DFT results

When Al6Cu3IrRu4 in Amm2 ((001)-plane biaxial strain: +1%) is calculated with r2SCAN, the cell volume per atom is 13.3 Å^3/atom.
When fcc lead is calculated with LDA, the cell volume per atom is 28.9 Å^3/atom. As measured, it has a volume of 30.32 Å³/atom (diffraction).
We ran PBEsol on O3-lithium nickel oxide ((0001)-plane biaxial strain: -0.8%) and found that its cell volume per atom is 8.2 Å^3/atom.
When AlAsGa2N4 in P-4m2 is calculated with PET-OMat-S (machine-learned potential), the cell volume per atom is 12.5 Å^3/atom.
We ran PET-MAD-S 1.6 (machine-learned potential) on Hf2O8TiZr in Pm ([010] axis strained uniaxially by +1.6%) and found that its cell volume per atom is 11.4 Å^3/atom.
When N3NbTaV in P3m1 is calculated with LDA, the cell volume per atom is 9.7 Å^3/atom.
We ran MACE-MPA-0 (machine-learned potential) on zuktamrurite (iron diphosphide) ((001)-plane biaxial strain: +3%) and found that its cell volume per atom is 13.0 Å^3/atom.
We ran PBEsol on ordered Ta0.5Nb0.5C in P4/mmm ((110)-plane biaxial strain: -1%) and found that its cell volume per atom is 10.8 Å^3/atom.
We ran PW91 on Si2CGe in Pm (at 1.5 GPa) and found that its cell volume per atom is 15.8 Å^3/atom.
We ran PBEsol on cubic perovskite strontium stannate and found that its cell volume per atom is 13.4 Å^3/atom. Experiment gives SrSnO3 (Pnma) a volume of 13.13 Å³/atom (diffraction).
We ran PBEsol on CSiTi2 in R-3m ((10-10)-plane biaxial strain: +0.75%) and found that its cell volume per atom is 12.9 Å^3/atom.
When Ga3AlN4 in Pm (-3% biaxial strain in the (001) plane) is calculated with SevenNet-l3i5 (machine-learned potential), the cell volume per atom is 11.0 Å^3/atom.
When Ag2MgSc in Fm-3m is calculated with PBE, the cell volume per atom is 19.3 Å^3/atom.
We ran LDA on CaHf2O5 in Cmcm ((001)-plane biaxial strain: -0.75%) and found that its cell volume per atom is 13.8 Å^3/atom.
When ordered Ta1.5Nb0.5O5 in Pm is calculated with SevenNet-l3i5 (machine-learned potential), the cell volume per atom is 14.3 Å^3/atom.
When PdSr in Cmcm is calculated with PBE, the cell volume per atom is 27.8 Å^3/atom.
When Ge2Si2TaTi in C2 is calculated with PBEsol, the cell volume per atom is 14.9 Å^3/atom.
When ordered Nb0.75Ta0.25Co3 in P4/mmm is calculated with PBE, the cell volume per atom is 12.0 Å^3/atom.
We ran r2SCAN on AlCNb2 MAX phase and found that its cell volume per atom is 14.5 Å^3/atom.
When anti-Ruddlesden-Popper Ba4Sb2O in I4/mmm is calculated with PBEsol, the cell volume per atom is 35.2 Å^3/atom. Experimentally, it has a volume of 33.55 Å³/atom (diffraction).
When CuKN2V in P-4m2 ((001)-plane biaxial strain: -0.5%) is calculated with SevenNet-0 (machine-learned potential), the cell volume per atom is 15.1 Å^3/atom.
We ran PBEsol on cubic barium titanate and found that its cell volume per atom is 12.6 Å^3/atom. In experiments on it, the volume is 13.61 Å³/atom (diffraction).
We ran GFN1-xTB (tight binding) on ordered In0.5Ga0.5N in Pmc2_1 ([010] axis strained uniaxially by -1.5%) and found that its cell volume per atom is 14.8 Å^3/atom.
We ran PBEsol on NiAl2 in P-3m1 and found that its cell volume per atom is 13.5 Å^3/atom.
We ran LDA on C2N3Nb2W3 in Pm ((010)-plane biaxial strain: +2%) and found that its cell volume per atom is 10.6 Å^3/atom.
We ran PBE on GeNiPdSi in Pmn2_1 and found that its cell volume per atom is 14.5 Å^3/atom.
When Nb5Ni6V2 in R-3m is calculated with PBE, the cell volume per atom is 14.0 Å^3/atom.
When Mg2O10Sn3Ti in Cm ((001)-plane biaxial strain: +2.25%) is calculated with MACE-MPA-0 (machine-learned potential), the cell volume per atom is 13.4 Å^3/atom.
When AgCoCuSn in R3m is calculated with PBEsol, the cell volume per atom is 14.9 Å^3/atom.
When C6PbSi5 in P3m1 is calculated with LDA, the cell volume per atom is 11.1 Å^3/atom.
We ran PBEsol on AlGaInO6Sc in Cm ([010] axis strained uniaxially by +0.8%) and found that its cell volume per atom is 11.9 Å^3/atom.
When anatase hafnium oxide is calculated with vdW-DF, the cell volume per atom is 14.6 Å^3/atom. Measurements on HfO2 (P21/c) find a volume of 11.53 Å³/atom (diffraction).